DFT results

- CaZn2In (space group Fm-3m): optB88-vdW (remark: doubtful: it includes the strain energy of another functional's geometry) energy of formation -0.28 eV/atom
- orthorhombic ZnSiPSb (space group I212121, orthorhombic), fixed ZnSiPAs cell: mBEEF theoretical band gap 0.72 eV
- hexagonal LaIr2Al3 (space group P6/mmm, hexagonal): PBEsol volume 17.8 Å³/atom
- AuScTe2 (space group I-42d): PET-MAD-S 1.6+D3(BJ) (machine-learned potential) (remark: without LO-TO splitting) top optical phonon 249 cm-1
- wurtzite gallium phosphide (space group P63mc, hexagonal), biaxially strained by +0.75% in the (10-10) plane: optB88-vdW theoretical smallest direct gap 1.271 eV; vs experiment: GaP (wurtzite, P63mc): band gap 2.13 eV (nanostructure, 4 K)
- Li2AlGaI8 (space group C2), -0.75% uniaxial strain along [001]: PBEsol (remark: without LO-TO splitting) top optical phonon 338 cm-1
- cubic cesium silver bismuth bromide (space group Fm-3m, cubic), 4 GPa: PBEsol hole mass (harmonic mean over directions) 0.282 m_e, shear modulus (Hill average) 14.54 GPa, Young's modulus (Hill average) 39.54 GPa, elastic constant C11 86.87 GPa, elastic constant C12 26.99 GPa; vs experiment: Cs2AgBiBr6 (Fm-3m): C11 44.5 GPa (by inelastic x-ray scattering, on a single crystal); Cs2AgBiBr6 (Fm-3m) at ambient pressure: Young's modulus 22.6 GPa, C12 19.4 GPa (single crystal, 293 K, Brillouin light scattering)
- cubic Ba2RuInO6 (space group Fm-3m, cubic): MACE-MPA-0 (machine-learned potential) (remark: not the ground state) volume 14.4 Å³/atom; vs experiment: Ba2RuInO6 (P-3m1): volume 14.34 Å³/atom (diffraction)